Computed values

Pt2HfSe5Te (P3m1, no. 156) (biaxial ε∥ = +1.5%, (0001) plane) was studied in rev-vdW-DF2, where its computed band gap equals 0.00 eV.
Within r2SCAN meta-GGA, Ti2Co3Mg2 (R3m) is found to have a density of 5.107 g/cm³, a mean distance to the nearest neighbour of 2.586 Å, a lattice constant a of 2.854 Å, a lattice constant c of 44.40 Å and a mean distance from the Mg site to its 12 nearest neighbours of 2.828 Å.
Within HSE06 hybrid DFT, Cu21Ir2Ni (P2/m, no. 10) is found to have a computed band gap of 0.00 eV.
Within rev-vdW-DF2, FeO4 (C2/c) (at 1.5 GPa) (remark: doubtful: two programs disagree under rev-vdW-DF2) is found to have a volume of 12.2 Å³/atom.
Within r²SCAN+rVV10, Ge3Se2S (Amm2, no. 38) (biaxial ε∥ = +1.6%, (001) plane) is found to have a lattice constant a of 3.779 Å, a lattice constant b of 9.163 Å, a lattice constant c of 8.150 Å, a density of 4.800 g/cm³, a mean distance to the nearest neighbour of 2.509 Å and a shortest distance from Se to its first shell of neighbours of 2.519 Å.
Experiment gives unstrained Co2Nb (Fd-3m) a volume of 12.95 Å³/atom (diffraction). Within PET-OMat-S (machine-learned potential), Co2Nb (P63/mmc, no. 194) (biaxial ε∥ = -4.5%, (10-10) plane) is found to have a volume of 12.0 Å³/atom.
Within DFT (PBEsol), NbTaAl2O8 (Pnc2, no. 30) (pressure: 12 GPa) (remark: doubtful) is found to have a hole mass (harmonic mean over directions) of 1.406 m_e.
C15H7Cl2N4O2 (P21/c, no. 14) (pressure: 2 GPa) was studied in r²SCAN+D3(BJ), where its longest distance from O to its first shell of neighbours equals 1.237 Å and its change in volume equals -8.389 %.
MnPt2 (C2/m) was studied in SevenNet-0 (machine-learned potential), where its formation energy equals -0.30 eV/atom.
Within PBEsol+DMFT, MgMn2Zn3S2Se4 (Cm) (on the lattice of MgZn3Cd2S2Se4) is found to have a largest lasting moment of a d shell in the paramagnet of 4.826 μB and a largest instantaneous moment of a d shell of 4.844 μB.
Within DFT (PBEsol), Au2Ba4O (P21/m, no. 11) is found to have a formation energy of -1.13 eV/atom.
Within DFT (PBEsol), CaRuO4 (I41/amd) is found to have a volume of 14.6 Å³/atom.
Within r2SCAN meta-GGA, CdH2F4 (Fddd) is found to have a computed smallest direct gap of 5.647 eV.
Within HSE06 hybrid DFT, Sc8AsP5S2 (Immm, no. 71) is found to have a formation energy of -1.83 eV/atom.
Si4CSn3 (Pmm2, no. 25) (biaxial ε∥ = -1%, (001) plane) was studied in TM, where its computed band gap equals 0.00 eV.
C8H4As2 (P21/c, no. 14) was studied in r²SCAN+D3(BJ), where its volume equals 14.8 Å³/atom.